Within rev-vdW-DF2, wurtzite indium monoarsenide (P6_3mc) (-1.6% uniaxial strain parallel to [0001]) is found to have a V/N of 29.4 Å^3/atom. When unstrained InAs (F-43m) is measured, the volume is 27.79 Å³/atom (diffraction).

BaPtZnGa2 (I-4m2) was studied in PET-MAD-S 1.6 (machine-learned potential) (remark: without LO-TO splitting), where its maximum zone-center phonon frequency (no LO-TO splitting) equals 197 cm^-1.

Within r2SCAN+D3(BJ), MgAl2Se4 (R-3m) is found to have a relative energy E_rel (reference: P-42m structure) of 4.59 meV/atom.

SrFeCoSi2 (I-4m2) was studied in HISS, where its calculated E_gap equals 0.00 eV.

Within LAK, VCu (Cmmm) is found to have a D(E) averaged from about 0.2 eV below to about 0.2 eV above EF of 0.996 states/eV per atom and an average band velocity magnitude at EF of 2.932 10⁵ m/s.

Na2TlPO4 (I-42m) was studied in r2SCAN meta-GGA, where its conduction-band effective mass equals 0.67 mₑ.

Within PET-OMAD-S (machine-learned potential), Cu2Hg2Ga2TeS5 (P1) is found to have a G_VRH of 24.18 GPa, a VRH-averaged elastic modulus E of 64.58 GPa, a Poisson's ratio (Hill) of 0.335, a vL (polycrystal) of 4.004 km/s, a polycrystalline shear wave velocity of 1.993 km/s and an elastic-constant Debye temperature TD of 238.6 K.

Within PET-OMat-S (machine-learned potential), HgCd3STe3 (R3m) is found to have an elastic stiffness constant C44 of 12.41 GPa, a Poisson's ratio (Hill) of 0.332, a vL (polycrystal) of 3.084 km/s, a polycrystalline shear wave velocity of 1.546 km/s and an elastic-constant Debye temperature TD of 159.7 K.

InAl3P3Sb (Pmm2) ((001) plane strained biaxially by -1.5%) was studied in r2SCAN-L, where its V/N equals 23.3 Å^3/atom.

NbMo2 (Cmmm) was studied in AM05, where its D(E) averaged from about 0.2 eV below to about 0.2 eV above EF equals 0.525 states/eV per atom.

Within r2SCAN+rVV10, CuNiCo4 (F-43m) (with the lattice vectors of TiNiCo4) is found to have a D(E) averaged from about 0.2 eV below to about 0.2 eV above EF of 0.896 states/eV per atom, a spin polarization near the Fermi level of -69.82 % and a maximum local spin moment of 2.017 μB.

Within GGA-PBEsol, ordered Sc0.5Ga0.5N (R-3m) is found to have a V/N of 10.3 Å^3/atom.

Within PET-MAD-S 1.6 (machine-learned potential), Ti3Pt4 (I4/mmm) (+0.8% uniaxial strain along [100]) is found to have a V/N of 16.0 Å^3/atom.

Y2CuZnAs2O2 (P-4m2) ((110) plane strained biaxially by +1.6%) was studied in HSE06 hybrid DFT, where its D(E) averaged from about 0.2 eV below to about 0.2 eV above EF equals 0.148 states/eV per atom, its E_strain equals 4.163 meV/atom and its direction-averaged in-plane stress σip (positive for tension) equals 2.345 GPa.

chalcopyrite copper aluminium disulphide was studied in HSE06 hybrid DFT, where its calculated minimum direct band gap equals 3.175 eV. In experiments on it, the band gap is 3.49 eV (chalcopyrite, 300 K, direct, electroreflectance).

Within GGA-PBEsol, RaMgPH (P3m1) ((0001) plane strained biaxially by -1%) is found to have a lowest Γ-point phonon frequency excluding acoustic modes (imaginary reported as negative) of 124.6 cm^-1, a mean high-frequency relative permittivity of 7.914, a static refractive index n(0) averaged over directions of 2.813 and an optical birefringence (extraordinary minus ordinary) of -0.070.

NbV2Mo (F-43m) was studied in PET-OMAD-S (machine-learned potential) (remark: without LO-TO splitting), where its maximum zone-center phonon frequency (no LO-TO splitting) equals 279 cm^-1.

CoAuAg2 (R3m) was studied in HSE06 hybrid DFT, where its D(E) averaged from about 0.2 eV below to about 0.2 eV above EF equals 0.280 states/eV per atom, its spin polarization near the Fermi level equals -13.76 % and its maximum local spin moment equals 1.995 μB.

Within HSE03, Heusler FeCo2Ga ((001) plane strained biaxially by +2.4%) (remark: without LO-TO splitting) is found to have a maximum zone-center phonon frequency (no LO-TO splitting) of 253 cm^-1.

ZrSnSeTe3 (P3m1) was studied in rVV10, where its bulk modulus B equals 28 GPa.

SrCaAgBi (F-43m) was studied in DFT-LDA, where its V/N equals 27.6 Å^3/atom.

Within GGA-PBEsol, Ta2NbW3C3 (P3m1) is found to have an enthalpy of formation of -0.38 eV/atom.

Ti4PN2S (P-6m2) was studied in GGA-PBEsol, where its enthalpy of formation equals -1.68 eV/atom.

Mg2GeSe4 (I-42m) was studied in DFT-LDA, where its G_VRH equals 10.55 GPa, its VRH-averaged elastic modulus E equals 28.36 GPa, its elastic stiffness constant C11 equals 45.71 GPa, its elastic stiffness constant C12 equals 19.09 GPa and its elastic stiffness constant C13 equals 27.91 GPa.